CaBe2As2 (P-3m1), +2% uniaxial strain along [0001], other dimensions held
functional: r²SCAN
mean distance to the nearest neighbour: 2.463 Å
shortest distance from Ca to its first shell of neighbours: 2.975 Å
longest distance from Ca to its first shell of neighbours: 2.975 Å

Pt-Pd-Ni compound PtPdNi$_2$ (R3m, No. 160), using the FePdNi$_2$ cell parameters
functional: WC
magnetic moment: 0.45 μB/atom

BaSnS3 (P63/mmc)
functional: PBEsol
remark: doubtful: the gap is so narrow that the bands may be inverted
hole mass (harmonic mean over directions): 0.557 m_e

sodium bismuth telluride NaBiTe$_2$ (R3m, No. 160)
functional: PET-OMat-S (machine-learned potential)
remark: doubtful: it relaxed to a cell whose proportions differ from the given one's by over 8%; without LO-TO splitting
highest zone-center phonon: 165 cm-1

LiS2O2Cl (Imm2)
functional: PBEsol+D3
computed band gap: 1.88 eV

α-LiAlO$_2$, 12 GPa
functional: PET-OMat-S (machine-learned potential)
volume: 7.6 Å³/atom
experiment: LiAlO2 (P41212) at ambient pressure: volume = 10.52 Å³/atom (diffraction)

potassium niobium selenide KNbSe$_3$ (R3m, No. 160)
functional: MACE-MPA-0 (machine-learned potential)
remark: without LO-TO splitting
highest zone-center phonon: 217 cm-1

S (P3221), -0.75% biaxial strain in the (0001) plane
functional: LDA
computed band gap: 1.74 eV
experiment: unstrained S (orthorhombic, Fddd): band gap = 2.6 eV

rock-salt CaTe (Fm-3m)
functional: PBEsol
Poisson's ratio (Hill average): 0.240
longitudinal speed of sound in a polycrystal: 4.097 km/s
transverse speed of sound in a polycrystal: 2.396 km/s
elastic Debye temperature: 251.7 K

barium strontium tin oxide Ba$_2$SrSn$_3$O$_9$ (P-3m1, No. 164)
functional: PBEsol0
computed band gap: 2.79 eV

Hf2ZrBC2 (P3m1), -1% uniaxial strain along [0001]
functional: PBE
density of states within about 0.2 eV of the Fermi level: 0.251 states/eV per atom
energy relative to the unstrained cell: 1.159 meV/atom
uniaxial stress, positive in tension: -2.977 GPa

hcp Li (P63/mmc), +1% uniaxial strain along [11-20]
functional: optB88-vdW
remark: without LO-TO splitting
highest zone-center phonon: 318 cm-1

t-Te, (0001) plane strained biaxially by -0.8%
functional: r2SCAN+D3(BJ)
lowest optical phonon at the zone centre (negative if imaginary): 87.82 cm⁻¹

cesium silver tantalum sulfide Cs$_2$AgTaS$_4$ (Fddd, No. 70)
functional: r²SCAN
remark: doubtful
electron effective mass: 3.35 m_e

Ca3TiCAs2 (P-6m2)
functional: PBEsol
magnetic moment: 0.17 μB/atom

Si$_2$GeN$_4$ (P1, No. 1), +0.5% strain applied along the [010] axis
functional: PET-OMat-S (machine-learned potential)
volume: 11.4 Å³/atom

InGe$_2$SbTe$_5$ (P3m1, No. 156)
functional: rev-vdW-DF2
volume: 29.6 Å³/atom

Pd
functional: vdW-DF2
elastic constant C44: 45.06 GPa
Poisson's ratio (Hill average): 0.397
longitudinal speed of sound in a polycrystal: 3.775 km/s
transverse speed of sound in a polycrystal: 1.559 km/s
elastic Debye temperature: 203.9 K
experiment: C44 = 71.7 GPa (fcc, 298 K), Poisson's ratio = 0.394 (fcc), longitudinal speed of sound = 4.68 km/s, transverse speed of sound = 2.005 km/s (cubic, 0 K), Debye temperature = 275 K (fcc, 298 K, calorimetric)

kalsilite (KAlSiO4) (P63), -1% biaxial strain in the (11-20) plane
functional: optB88-vdW
electron effective mass: 0.49 m_e

zinc telluride ZnTe
functional: WC
volume: 28.8 Å³/atom
experiment: volume = 28.22 Å³/atom (diffraction)

Fe2MnPt3Ni2 (Pmmm)
functional: optB88-vdW
magnetic moment: 1.41 μB/atom

ordered Ta$_{0.5}$Nb$_{0.5}$W$_{2.5}$Mo$_{0.5}$ (R3m, No. 160), (0001) plane strained biaxially by -0.8%
functional: PBEsol
volume: 15.9 Å³/atom

molybdenum zirconium sulfide MoZrS$_4$, 2D form, using the HfZrS$_4$ cell parameters
functional: PBE
density of states within about 0.2 eV of the Fermi level: 0.445 states/eV per atom
spin polarisation near the Fermi level: 89.30 %
largest spin moment on one atom: 1.923 μB

hafnium selenide HfSe$_2$, 2D form
functional: HSE06
ionization potential: 5.96 eV

SrIn2S4 (Cccm)
functional: PW91
computed smallest direct gap: 2.261 eV

cadmium oxide CdO (Fm-3m, No. 225)
functional: PBE
elastic constant C44: 46.50 GPa

tetragonal SiS$_2$, (001) biaxial strain, ε$_∥$ = +1.5%, ε$_⊥$ = 0
functional: PET-OMat-S (machine-learned potential)
lowest optical phonon at the zone centre (negative if imaginary): 103.6 cm⁻¹

ordered Si$_{0.5}$Ge$_{0.5}$ (Pmma, No. 51), 1.5 GPa
functional: HSE06
computed smallest direct gap: 1.135 eV

Ir
functional: PBE
density of states within about 0.2 eV of the Fermi level: 0.961 states/eV per atom
mean Fermi velocity: 7.580 10⁵ m/s
shear modulus (Hill average): 219.6 GPa
Young's modulus (Hill average): 544.9 GPa
elastic constant C11: 585.0 GPa
elastic constant C12: 233.4 GPa
experiment: shear modulus = 209 GPa (fcc), Young's modulus = 530 GPa (fcc, approximate), C11 = 580 GPa (single crystal, 300 K), C12 = 242 GPa (single crystal, 300 K)

In$_2$B$_2$PSbAs$_2$ (C2, No. 5)
functional: PET-OMAD-S (machine-learned potential)
lowest optical phonon at the zone centre (negative if imaginary): 74.94 cm⁻¹

barium tin titanium oxide Ba$_2$SnTiO$_6$ (P4/mmm, No. 123), (001) plane strained biaxially by -2%
functional: rigid-ion Morse (force field)
volume: 13.2 Å³/atom

gadolinium copper boride Gd$_3$Cu$_{11}$B$_4$ (P6/mmm, No. 191)
functional: PBE+U
formation energy: -0.01 eV/atom